DFT results

crystal & symmetry & theory & mean atomic volume [Å³/atom] & measured \\
\hline
NaBeB3O6 & C2221 & r2SCAN & 11.0 & NaBeB3O6 (Pna21): volume 10.85 Å³/atom (293 K, diffraction) \\
Zn5Se4F2 & I41/amd & r2SCAN+rVV10 & 19.9 & - \\
Ca11LaYPd11F72 & P1 & r2SCAN & 14.2 & - \\
Pa2CuAu3 & Fmmm & PBEsol & 19.1 & - \\